Calculations on delta′-Ti2N (I41/amd) (+1% biaxial strain in the (001) plane) with GFN1-xTB (tight binding) yield a V/N of 12.3 A^3/atom. Measurements on unstrained Ti2N (I41/amd) find a volume of 12.58 Å³/atom (diffraction).
With MACE-MPA-0 (machine-learned potential), we obtain for Cu2P2Se7 (C2/m) a V/N of 25.0 A^3/atom.